Computed values

When InGaB2N4 (space group I-42m) is calculated with PET-OMAD-S (machine-learned potential), the cell volume per atom is 9.1 Å³/atom. We ran DFT-HSE06 on AlTi2NbB (space group P4/mmm, #123) and found that its elastic modulus C33 is 369.9 GPa, its elastic modulus C44 is 78.46 GPa, its ν (Hill average) is 0.229, its longitudinal sound velocity v_l (polycrystalline) is 7.831 km/s, its polycrystalline transverse sound velocity is 4.643 km/s and its elastic-constant Debye temperature T_D is 613.9 K. When MnTiTe4 (space group P-3m1, #164) (under 1 GPa pressure) is calculated with DFT-r2SCAN, the density of states within about 0.2 eV of the Fermi energy is 0.496 states/eV per atom, the spin polarization around the Fermi energy is 51.12 % and the largest local spin magnetic moment μ_spin is 3.583 μ_B. Experiment gives MgO (Fm-3m) a volume of 9.35 Å³/atom (300 K, diffraction). When magnesium oxide (MgO) (space group P3m1, #156) is calculated with rigid-ion Morse (force field), the cell volume per atom is 12.1 Å³/atom. When ScAl2N3 (space group I-4m2) (-2.25% uniaxial strain along [100]) is calculated with DFT-PBEsol (remark: without LO-TO splitting), the top zone-centre optical mode is 761 cm-1. When Be2LiNaSb2 (space group P-3m1, #164) ([11-20] axis strained uniaxially by +2.4%) is calculated with DD-RSH-CAM, the calculated lowest direct bandgap is 1.844 eV. We ran DFT (LDA) on La5YAu4Zn2 (space group I4mm) (remark: doubtful: it includes the strain energy of another functional's geometry) and found that its enthalpy of formation is -0.57 eV per atom. When Ga4NP2As (space group Pmm2) is calculated with DFT-r2SCAN, the lowest q = 0 optical phonon frequency ν_opt (minus sign if imaginary) is 79.31 cm-1. When Sc2EuO4I (space group P4/mmm, #123) is calculated with DFT-HSE06, the cell volume per atom is 16.5 Å³/atom. When CaFr2Te2 (space group Ibam, #72) is calculated with DD-PBE0, the calculated band gap is 3.31 eV. When Zr3HfSc (space group Cm, #8) is calculated with vdW-DF2, the density of states within about 0.2 eV of the Fermi energy is 1.599 states/eV per atom. When V2CSi (space group Pmn21, #31) is calculated with MACE-MPA-0 (machine-learned potential), the lowest q = 0 optical phonon frequency ν_opt (minus sign if imaginary) is 125.2 cm-1.